[HSE06] RbScS2 [P63/mmc, No. 194]: average volume per atom = 24.3 Å^3/atom [observed: RbScS2 (R-3m): volume 23.98 Å³/atom (293 K, diffraction)]
[PBEsol] Fe3Ni2 [P-3m1, No. 164]: average volume per atom = 12.3 Å^3/atom
[r2SCAN] Ca4SnTe5 [I4/mmm, No. 139], at 1.5 GPa: hole conductivity effective mass (directional harmonic mean) = 0.094 m_0
[HSE06] NaCdInCl6 [P312] (remark: doubtful): hole conductivity effective mass (directional harmonic mean) = 2.720 m_0